Task: estimate the r2SCAN meta-GGA result for trigonal cadmium mercury zinc telluride (CdHg2ZnTe4) [P3m1, #156].
Answer: volume per atom 33.7 Å³/atom

Q: What does HSEsol give for Ag2InSnSb2 [R3m] (-2.25% uniaxial strain along [0001])?
A: The volume per atom is 24.7 Å³/atom.

Task: estimate the HISS result for trigonal rubidium tellurite (Rb2TeO3) [P321, #150] (+0.75% (0001) biaxial strain).
Answer: volume per atom 23.2 Å³/atom
As measured, unstrained Rb2TeO3 (C2/m) has a volume of 22.73 Å³/atom (diffraction).

Q: What does r2SCAN meta-GGA give for orthorhombic intermetallic TaPt2 [Immm, #71] (under 6 GPa)?
A: The volume per atom is 15.5 Å³/atom.
Experimentally, TaPt2 (Cmcm) at ambient pressure has a volume of 15.90 Å³/atom (diffraction).

Task: estimate the rev-vdW-DF2 result for orthorhombic potassium lead bismuth antimonide (K2PbBiSb) [Ima2, #46].
Answer: volume per atom 43.3 Å³/atom

Task: estimate the r2SCAN meta-GGA result for rhombohedral zinc tin bromide (ZnSnBr6) [R-3, #148].
Answer: volume per atom 28.2 Å³/atom

Q: What does BEEF-vdW give for monoclinic HfSnS2Se2 [Pm, #6]?
A: The volume per atom is 27.2 Å³/atom.

Q: What does DFT (PBEsol) give for orthorhombic intermetallic LaCuPt2Zn2 [Cccm, #66]?
A: The volume per atom is 17.0 Å³/atom.